{"formula": "Zn2MgGe3As6", "sg": "C2", "xc": "optPBE-vdW", "formation energy [eV/atom]": -0.2}
{"formula": "Zn4CdBeS2TeSe3", "sg": "P1", "xc": "revPBE0", "calculated band gap [eV]": 3.1}
{"formula": "PbBe3S3Se", "sg": "P3m1", "xc": "PBEsol", "volume [Å³/atom]": 19}
{"formula": "Rh2WMg", "sg": "P4/mmm", "xc": "PET-OMat-S (machine-learned potential)", "bulk modulus [GPa]": 166}
{"formula": "GaAsSSe3", "sg": "P1", "xc": "AM05", "formation energy [eV/atom]": -0.2}
{"formula": "Rb2O", "sg": "P63/mmc", "xc": "SevenNet-l3i5 (machine-learned potential)", "formation energy [eV/atom]": -0.9, "measured": "Rb2O (Fm-3m): formation enthalpy -78.9 kcal/mol (marked doubtful in source)"}
{"formula": "ordered AlP0.6Sb0.4", "sg": "R3m", "case": "-3% biaxial strain in the (10-10) plane", "xc": "r2SCAN", "energy relative to the unstrained cell [meV/atom]": 20.93, "mean in-plane stress, positive in tension [GPa]": -4.809}
{"formula": "In4N2PAs", "sg": "P3m1", "xc": "r2SCAN+SOC", "calculated band gap [eV]": 0.0}
{"formula": "GaCuNiLa", "sg": "R3m", "xc": "MACE-MPA-0 (machine-learned potential)", "lowest optical phonon at the zone centre (negative if imaginary) [cm⁻¹]": 72.15}
{"formula": "VLiNaKS4", "sg": "I-4", "xc": "WC", "mean electron effective mass [m_e]": 1.30}
{"formula": "1T-HfSe2", "case": "+1.6% uniaxial strain along [1-100]", "xc": "r2SCAN+D3(BJ)", "volume [Å³/atom]": 25}
{"formula": "sphalerite (ZnS)", "case": "-3% uniaxial strain along [001]", "xc": "HSE06", "calculated smallest direct gap [eV]": 3.170, "measured": "unstrained ZnS (zinc blende, F-43m): band gap 3.7 eV"}
{"formula": "BeZnS2", "sg": "P-4m2", "case": "+1.5% uniaxial strain along [001]", "xc": "optB88-vdW", "volume [Å³/atom]": 17}
{"formula": "VNbCl6", "sg": "I4/mmm", "xc": "r2SCAN", "remark": "not the ground state", "formation energy [eV/atom]": -1.4}
{"formula": "InCuTe2", "sg": "R3m", "xc": "PBEsol", "elastic constant C33 [GPa]": 88.93, "elastic constant C44 [GPa]": 14.44, "Poisson's ratio (Hill average)": 0.340, "longitudinal speed of sound in a polycrystal [km/s]": 3.449, "transverse speed of sound in a polycrystal [km/s]": 1.698, "elastic Debye temperature [K]": 183.8, "measured": "InCuTe2 (I-42d): longitudinal speed of sound 3.516 km/s (polycrystal, 295 K, ultrasonic pulse-echo), transverse speed of sound 1.85 km/s (at room temperature, by ultrasonic pulse-echo, on a polycrystal), Debye temperature 191.4 K (low-temperature limit); InCuTe2 (I-42d): Poisson's ratio 0.313"}
{"formula": "MgMoN2", "sg": "P63/mmc", "case": "+0.8% biaxial strain in the (11-20) plane", "xc": "SCAN", "volume [Å³/atom]": 10, "measured": "unstrained MgMoN2 (P63/mmc): volume 9.68 Å³/atom (298 K, diffraction)"}
{"formula": "ordered AlSb0.25P0.75", "sg": "Amm2", "xc": "r2SCAN0", "calculated smallest direct gap [eV]": 1.988}
{"formula": "GaZn2Ti3", "sg": "P-3m1", "xc": "HSE06", "density of states within about 0.2 eV of the Fermi level [states/eV per atom]": 0.545}
{"formula": "Zr3Ca2O8", "sg": "C2/m", "xc": "PBEsol", "bulk modulus [GPa]": 120}
{"formula": "ReV3", "sg": "Cmmm", "xc": "HSE06", "volume [Å³/atom]": 13}
{"formula": "TlNaRb2I4", "sg": "P2/m", "xc": "PBEsol", "transverse speed of sound in a polycrystal [km/s]": 1.189, "elastic Debye temperature [K]": 113.2}
{"formula": "Pt5IrNb2", "sg": "I4/mmm", "case": "-3% uniaxial strain along [100]", "xc": "LDA", "calculated band gap [eV]": 0.0}
{"formula": "AlNi2Pd", "sg": "P4/mmm", "case": "-1.5% uniaxial strain along [001], other dimensions held", "xc": "EAM (force field)", "lowest optical phonon at the zone centre (negative if imaginary) [cm⁻¹]": 126.9}
{"formula": "Li2PbSe3", "sg": "Imm2", "xc": "PBEsol", "formation energy [eV/atom]": -0.6}
{"formula": "AlGa3P2As2", "sg": "Pmm2", "case": "at 1 GPa", "xc": "r2SCAN", "lowest optical phonon at the zone centre (negative if imaginary) [cm⁻¹]": 74.06, "mean electronic relative permittivity": 9.531, "long-wavelength refractive index (mean over directions)": 3.087}
{"formula": "SeP2O6F2", "sg": "P-3", "xc": "HSE06+D3", "lattice constant a [Å]": 4.944, "density [g/cm³]": 3.155, "mean distance to the nearest neighbour [Å]": 1.562, "mean distance from P to its 4 nearest neighbours [Å]": 1.520}
{"formula": "Ir3CoTi2", "sg": "R-3m", "xc": "PBEsol", "density of states within about 0.2 eV of the Fermi level [states/eV per atom]": 1.293, "shear modulus (Hill average) [GPa]": 125.6, "Young's modulus (Hill average) [GPa]": 325.2, "elastic constant C11 [GPa]": 475.3, "elastic constant C12 [GPa]": 196.2, "elastic constant C13 [GPa]": 147.9}
{"formula": "AuRb2Br", "sg": "R-3m", "xc": "RPA@r2SCAN", "formation energy [eV/atom]": -1.2}
{"formula": "Au2BaP2", "sg": "I4/mmm", "xc": "PET-OMAD-S (machine-learned potential)", "lowest optical phonon at the zone centre (negative if imaginary) [cm⁻¹]": 32.32}
{"formula": "wurtzite CdS", "xc": "AM05", "volume [Å³/atom]": 25, "measured": "volume 25.12 Å³/atom (diffraction)"}
{"formula": "Mg4RbSb3", "sg": "P4/mmm", "xc": "PBEsol", "mean electron effective mass [m_e]": 0.36}
{"formula": "YbCd2Sb2", "sg": "P-3m1", "xc": "MACE-MPA-0 (machine-learned potential)", "formation energy [eV/atom]": -0.5}